Simulation summary

| formula | symmetry | system | theory | remark | result | expt. |
|---|---|---|---|---|---|---|
| In2Se | C2/m | -2.4% biaxial strain in the (100) plane | DFT (PBEsol) | - | lattice constant a 12.09 Å; lattice constant b 4.243 Å; lattice constant c 7.770 Å; density 6.542 g/cm³; mean distance to the nearest neighbour 2.808 Å; shortest distance from Se to its first shell of neighbours 2.767 Å | unstrained In2Se (phase not stated): density 6.17 g/cm³ |
| silver bismuth telluride (AgBiTe2) | I-42d, No. 122 | - | PET-OMat-S (machine-learned potential) | - | lowest optical phonon at the zone centre (negative if imaginary) 21.51 cm⁻¹ | - |
| Cs2LiYI6 | Fm-3m | - | WC | - | calculated smallest direct gap 2.897 eV | - |
| ordered InTe0.5Se0.5 | P3m1, No. 156 | - | PET-OMat-S+D3(BJ) (machine-learned potential) | - | bulk modulus 27 GPa | - |
| In2 Mg3 Ni2 | R-3m, No. 166 | - | MACE-MPA-0 (machine-learned potential) | - | volume 18.1 Å³ per atom | - |
| Cr3 Te4 | R-3, No. 148 | - | MS1 | - | formation energy -0.06 eV per atom | - |
| Al2 Ba1 O6 Zr1 | P2_1/c, No. 14 | +2.4% equibiaxial strain in (001) | MACE-MPA-0 (machine-learned potential) | - | energy relative to the unstrained cell 8.022 meV/atom; mean in-plane stress, positive in tension 3.721 GPa | - |
| La3S4 | Cmmm | - | DFT (PBEsol) | - | elastic Debye temperature 278.4 K | La3S4 (I-43d): Debye temperature 227 K (calorimetric, low-temperature heat capacity) |
| FeMoO4 | Cmcm | on the lattice of CuMoO4 | DFT (PBEsol) | - | calculated band gap 0.00 eV | - |
| Pb2LaBiO6 | C2/m | - | DFT (PBEsol) | - | bulk modulus 87 GPa | - |
| Ba1 Bi1 Ca1 O6 Sn1 | F-43m, No. 216 | at 12 gigapascals | OFR2 | - | volume 13.8 Å³ per atom | - |
| F6 In1 Mn1 V1 | P-31c, No. 163 | - | hybrid DFT (HSE06) | - | net magnetic moment 0.78 μB per atom | - |
| Ir6 Ti1 V1 | P-6m2, No. 187 | at 5 gigapascals | PBEsol+DMFT | - | largest lasting moment of a d shell in the paramagnet 0.121 μB; largest instantaneous moment of a d shell 1.824 μB; mass enhancement of the quasiparticles 1.043 | - |
| Ba1 Br1 H1 O1 | P6_3mc, No. 186 | - | DFT (PBEsol) | - | volume 22.8 Å³ per atom | - |
| Ag5 Al1 Pd3 | Imm2, No. 44 | +1.2% equibiaxial strain in (010) | EAM (force field) | - | volume 16.3 Å³ per atom | - |
| Co3Ni | P-6m2 | -0.5% biaxial strain in the (0001) plane | r2SCAN-L | - | volume 10.6 Å³ per atom | - |
| NS2 | P42nm | - | rev-vdW-DF2 | - | calculated smallest direct gap 1.404 eV | - |
| C46H54Si2 | P-1, No. 2 | - | r2SCAN+D3(BJ) | doubtful: the cell isn't fully relaxed | volume 9.1 Å³ per atom | volume 9.48 Å³/atom (123 K, diffraction) |
| C5 Cr1 Mo2 Zr2 | R3m, No. 160 | +2% uniaxial deformation along [0001], cell otherwise fixed | DFT (PBEsol) | - | net magnetic moment 0.18 μB per atom | - |
| Ni7 W1 | I4/mmm, No. 139 | - | MACE-MPA-0 (machine-learned potential) | - | bulk modulus 209 GPa | - |
| NaGaBi | C2/m | +1.2% shear strain between [100] and [010] | DFT (r2SCAN) | doubtful: the cell may not be fully relaxed | shear stress 0.018 GPa | - |
| MnPtFe4 | Cmmm | - | DFT (PBEsol) | - | volume 12.1 Å³ per atom | - |
| Fe3Ir5 | P2/m | - | DFT (r2SCAN) | - | net magnetic moment 0.00 μB per atom | - |
| O2 Pu2 Se1 | P-3m1, No. 164 | - | DFT (r2SCAN) | - | formation energy -3.12 eV per atom | - |